## PbZrO3 (lead zirconium oxide) in Cmcm, +0.8% [100] uniaxial strain
PBEsol results
average volume per atom: 13.9 Å³ per atom
lab value: unstrained PbZrO3 (Pbam): volume 14.25 Å³/atom (300 K, diffraction)

## FeCdSb2S2 in Pm
LDA results
⟨d⟩ from the Fe site to its 6 NNs: 2.383 Å